[r²SCAN+rVV10] Sn2Ta2O7 (space group C2/c): average volume per atom = 13.7 Å3/atom; vs observed: Sn2Ta2O7 (Fd-3m): volume = 13.04 Å³/atom (diffraction)